First-principles data

Measurements on Ba2NiOsO6 (Fm-3m) find an ordered moment of 2.13 μB (for Ni, 5 K, neutron powder diffraction in 45 kOe). PBEsol predicts that Ba2NiOsO6 [Fm-3m] has a mean density of states in a window of roughly ±0.4 eV centred on EF of 0.511 states/eV per atom, a spin polarisation in the vicinity of the Fermi level of 35.28 % and a largest on-site spin moment of 1.599 μ_B.